Simulation summary

crystal	space group	functional	result	measured
hexagonal BaBr2	P-62m	r2SCAN	cell volume per atom 34.3 Å^3/atom	BaBr2 (Pnma): volume 33.90 Å³/atom (diffraction)
hafnon (hafnium silicate)	-	DD-r2SCANH	calculated band gap 8.42 eV	HfSiO4 (amorphous): band gap 6.0 eV